{"formula": "cesium lead iodide (CsPbI₃)", "sg": "I4/mcm", "xc": "PET-OMat-S (machine-learned potential)", "atomic volume [Å^3/atom]": 51, "experimental value": "CsPbI3 (Pnma): volume = 44.51 Å³/atom (295 K, diffraction)"}
{"formula": "ordered Sn₀.₅Ge₀.₅", "sg": "R3̄m", "xc": "r2SCAN", "average DOS within approximately ±0.2 eV of the Fermi level [states/eV per atom]": 0.137}